First-principles data

| Formula | Symmetry | Case | experiment | Functional | Remark | Result |
|---|---|---|---|---|---|---|
| Cd2Br3Cl3 | C2 | at 0.5 GPa | - | PET-OMAD-S (machine-learned potential) | - | volume 30.0 Å³ per atom |
| rhombohedral Zr<sub>2</sub>Ti<sub>3</sub>Ir | R-3m | - | - | r2SCAN meta-GGA | - | phonon-limited basal-plane resistivity at room temperature 62.52 μΩ·cm; c-axis ρ<sub>e</sub>-ph at room temperature 50.22 μΩ·cm; total EPC strength λ 0.463; electronic MFP λ<sub>e</sub> (T = 300 K) 2.745 nm |
| trigonal RhPtNiAl<sub>3</sub> | P3m1 | biaxially strained by -4.5% in the (0001) plane | - | r2SCAN meta-GGA | - | ε<sub>⊥</sub> (normal to the (0001) plane) 4.508 % |
| tetragonal MgZn<sub>8</sub> | I4/mmm | - | - | r2SCAN meta-GGA | - | min. optical phonon freq. at Γ (imag. as negative) 67.63 cm-1 |
| 211 MAX phase Nb<sub>2</sub>AlC | - | - | - | HSE06 hybrid DFT | without LO-TO splitting | ω<sub>max</sub>(Γ) 661 cm-1 |
| TiNbB4 | Pmmm | 1 + 1 superlattice | - | r2SCAN meta-GGA | - | total EPC strength λ 0.320; electronic MFP λ<sub>e</sub> (T = 300 K) 15.22 nm |
| Al4P3As | P3m1 | - | - | r2SCAN meta-GGA | - | min. optical phonon freq. at Γ (imag. as negative) 73.02 cm-1 |
| rhombohedral In<sub>2</sub>Al<sub>5</sub>As<sub>4</sub>Bi<sub>3</sub> | R3m | uniaxially strained by +1.6% along [1-100] | - | HSE06 hybrid DFT | - | strain energy E<sub>s</sub> 1.684 meV/atom; tension-positive uniaxial stress 1.297 GPa |
| tetragonal Be<sub>2</sub>SSe | I-42d | at 5 GPa | - | r2SCAN meta-GGA | - | min. optical phonon freq. at Γ (imag. as negative) 166.4 cm-1; average lattice thermal conductivity at room temperature 67.87 W/(m K); lattice thermal conductivity κ<sub>⊥</sub> (normal to c) at room temperature 67.17 W/(m K); lattice thermal conductivity in the c direction at room temperature 69.29 W/(m K); mean κ<sub>lat</sub> of the monoisotopic crystal at room temperature 89.18 W/(m K) |
| MgZn2O3 | P3m1 | - | - | DFT-LDA | doubtful | hole effective mass (harmonic mean over directions) 0.647 m₀ |
| tetragonal Sr<sub>2</sub>TiRuO<sub>6</sub> | I4/m | at 20 GPa | - | DFT (PBEsol) | without LO-TO splitting | ω<sub>max</sub>(Γ) 909 cm-1 |
| ZnO | P42/mnm | +2.4% uniaxial strain along [001] | unstrained ZnO (P63mc): volume = 11.90 Å³/atom (298 K, diffraction) | PET-OMAD-S (machine-learned potential) | - | volume 12.4 Å³ per atom |